crystal  symmetry  system  method  remark  result  experiment
SnBr<sub>2</sub>  P-3m1  two-dimensional structure, layer count 2  HSE06  -  electron affinity 4.05 eV  -
FeIrGa  P-62m  -  HSE06  doubtful: it includes the strain energy of another functional's geometry  E<sub>form</sub> -0.40 eV per atom  -
beta-ThSi<sub>2</sub>  -  (10-11)-oriented surface, film 10.7 angstroms in thickness  HISS  -  electron work function 3.81 eV  -
MgAg<sub>2</sub>GeTe<sub>4</sub>  I-42m  (100)-oriented surface, film 12.7 angstroms in thickness  HSE06  -  electron affinity 5.07 eV  -
NaLi<sub>4</sub>NBr<sub>2</sub>  R-3m  -  HSE06  -  V/N 16.5 Å3/atom  -
melilite-type Be<sub>2</sub>Nd<sub>2</sub>SiO<sub>7</sub>  -  -  HISS  -  theoretical bandgap energy 6.81 eV  -
BeCd<sub>3</sub>S<sub>4</sub>  I-42m  -  HSEsol  -  theoretical bandgap energy 2.57 eV  -
KPbBi  P6<sub>3</sub>mc  -  r2SCAN  -  electron effective mass 0.23 m0  -
Co<sub>3</sub>Ag  Pmmn  -  LDA  -  DOS near E<sub>F</sub> (about ±0.4 eV) 1.247 states/eV per atom; spin polarization near the Fermi level -72.88 %; largest on-site spin moment 1.664 μ_B  -
SrAuP  I4<sub>1</sub>md  -  r2SCAN  -  lattice parameter a 4.316 Å; lattice parameter c 14.94 Å; ρ 7.532 g cm⁻³; mean nearest-neighbor separation 2.744 Å; separation of the closest pair of atoms 2.476 Å  -
Ga<sub>3</sub>S<sub>4</sub>  C2/m  -  rev-vdW-DF2  -  DOS near E<sub>F</sub> (about ±0.4 eV) 0.174 states/eV per atom  -
Hf<sub>2</sub>Ti<sub>2</sub>Se<sub>5</sub>Te<sub>3</sub>  Pm  two-dimensional structure, layer count 3  LDA  -  DOS near E<sub>F</sub> (about ±0.2 eV) 0.322 states/eV per atom  -
CsRb<sub>2</sub>Ag<sub>3</sub>P<sub>2</sub>  R-3m  -  PET-OMat-S (machine-learned potential)  -  Voigt–Reuss–Hill shear modulus 6.24 GPa; E<sub>Hill</sub> 16.81 GPa; elastic constant C<sub>11</sub> 24.97 GPa; elastic constant C<sub>12</sub> 9.95 GPa; elastic constant C<sub>13</sub> 16.23 GPa; elastic constant C<sub>33</sub> 39.51 GPa  -
MnFe7  Cmmm  -  PBEsol  -  E<sub>form</sub> 0.02 eV per atom  -
NaCd<sub>2</sub>InS<sub>4</sub>  I-42m  -  PET-OMAD-S (machine-learned potential)  -  V/N 25.6 Å3/atom  -
SnS  I4/m  -  HSE06  -  theoretical smallest valence-to-conduction band gap at the same k-point 2.165 eV  SnS (orthorhombic puckered-layer (Pmcn), Pnma): smallest direct gap 1.28 eV (300 K, polarized reflection/transmission)
Pd<sub>3</sub>Bi<sub>2</sub>MnO<sub>8</sub>  P-1  -  TM  -  DOS near E<sub>F</sub> (about ±0.4 eV) 0.199 states/eV per atom; spin polarization near the Fermi level -29.57 %; largest on-site spin moment 2.652 μ_B  -
LaOH  F-43m  neutral Li in an interstitial position, 24-atom host supercell  PBEsol  -  largest on-site spin moment 0.152 μ_B  -
ScSi<sub>2</sub>TaO<sub>8</sub>  I-4m2  -  vdW-DF2  -  electron effective mass 1.94 m0  -
Cd3HgZnS5  R3m  -  HSE06  -  V/N 24.5 Å3/atom  -
CrMn<sub>2</sub>Si  Fm-3m  Cd atom occupying a Mn lattice site, 1/16 substitution  PBEsol  -  energy of substitution 3.72 eV  -
Mo<sub>2</sub>Si  I4/mcm  Cr atom occupying a Mo lattice site, 1/16 substitution  r2SCAN  -  DOS near E<sub>F</sub> (about ±0.4 eV) 0.716 states/eV per atom  -
ScAlGeSe  I-4m2  -  TM  -  E<sub>form</sub> -0.64 eV per atom  -
VNICl<sub>3</sub>  -  S atom occupying a Cl lattice site (site 3 of 3) in a sheet, x_S = 5.56%  LDA  -  total spin magnetic moment of the cell 1.001 μ_B; largest on-site spin moment 0.285 μ_B  -